Computed values

| crystal | symmetry | case | functional | remark | result | observed |
|---|---|---|---|---|---|---|
| Sr4SbTe2Br | I4/mmm | - | r²SCAN+rVV10 | - | theoretical band gap 1.37 eV | - |
| Ta2SiTe2Se2 | P21/c | - | r²SCAN+rVV10 | - | net magnetic moment 0.00 μB/atom | - |
| Na$_{4}$Ga$_{3}$Ge$_{3}$O$_{12}$(OH) | P6$_{3}$ | - | r2SCAN | - | volume 14.6 Å³/atom | - |
| Ni$_{19}$FeO$_{20}$ | C2/m | - | r²SCAN+U | - | shear modulus 99 GPa; Young's modulus 256 GPa | - |
| MgSc$_{8}$(SH)$_{6}$Se$_{2}$S$_{8}$ | C2 | - | the study of doping limits (r²SCAN, against HSE06's band edges) | - | p-type doping limit above the valence-band top 1.04 eV; n-type doping limit below the conduction-band bottom 1.06 eV; lower doping limit 1.04 eV | - |
| ZnAlPSe | P3m1 | - | the study of doping limits (r²SCAN+rVV10, against HSE06's band edges) | - | p-type doping limit above the valence-band top 0.76 eV; n-type doping limit below the conduction-band bottom 0.84 eV; lower doping limit 0.76 eV | - |
| Ti3Sn3Os2O16 | Pmm2 | - | r²SCAN+rVV10 | - | volume 11.1 Å³/atom | - |
| TiMnAl | Cmcm | - | r2SCAN | - | bulk modulus 87 GPa | - |
| Li$_{2}$Zr$_{3}$Ta$_{2}$C$_{4}$N$_{2}$ | P-3m1 | - | r2SCAN | - | density 8.13 g/cm³; energy above competing phases 146 meV/atom; cohesive energy 6.77 eV/atom; states at Fermi level 0.19 per eV per atom | - |
| Li$_{2}$CuGaAl$_{2}$Ge$_{6}$N$_{12}$ | Pc | - | r2SCAN | - | volume 10.9 Å³/atom | - |
| CoGaS$_{3}$ | R3m | - | r²SCAN+rVV10 | - | net magnetic moment 0.00 μB/atom | - |
| Ni$_{2}$Sn(11-24) | P6$_{3}$/mmc | NM calculation | PBEsol | - | work function 4.51 eV | - |
| scheelite-type DyNbO$_{4}$ | - | - | HSE06 | 4f levels left out | theoretical least direct gap 5.62 eV | DyNbO4 (monoclinic fergusonite, C2/c): band gap = 4.93 eV (powder, UV-vis diffuse reflectance) |
| CdSc4Hf(AsO4)6 | Cm | (010) surface | r2SCAN | - | surface energy 0.65 J/m2 | - |
| Bi$_{2}$In$_{3}$O$_{4}$F$_{7}$ | Aem2 | - | r²SCAN+rVV10 | - | density 7.82 g/cm³; energy above competing phases 54 meV/atom; cohesive energy 4.24 eV/atom | - |
| Ac$_{3}$Cu$_{4}$Ge$_{4}$(011) | Immm | - | r2SCAN | - | surface energy 1.00 J/m2 | - |
| NaBaZrTaO$_{6}$ | P4/nmm | - | r2SCAN | - | theoretical band gap 3.35 eV | - |
| monoclinic Cu$_{2}$GeS$_{3}$ | - | - | r²SCAN+rVV10 | - | formation energy -0.41 eV/atom | formation enthalpy = -213.7 kJ/mol (298 K, EMF with Cu4RbCl3I2 solid electrolyte) |
| Cu5AuGa2Al4O12 | P2/m | - | r2SCAN | - | net magnetic moment 0.00 μB/atom | - |
| LiBiMg$_{7}$Sn$_{3}$O$_{16}$ | P1 | - | r2SCAN | - | volume 11.7 Å³/atom | - |
| LiLaLuBiO6 | P21 | (10-1) surface | r2SCAN | - | surface energy 0.95 J/m2 | - |
| Ce$_{6}$UO$_{12}$ | R-3 | - | r2SCAN | the magnetic order is undecided | net magnetic moment 0.32 μB/atom | - |
| Si$_{2}$P$_{3}$H | Cc | - | r2SCAN | - | volume 17.8 Å³/atom | - |
| Ca$_{3}$HgO$_{2}$(O$_{2}$)$_{2}$ | C2 | - | HSE06 | - | theoretical least direct gap 3.07 eV; theoretical band gap with spin-orbit coupling 3.03 eV | - |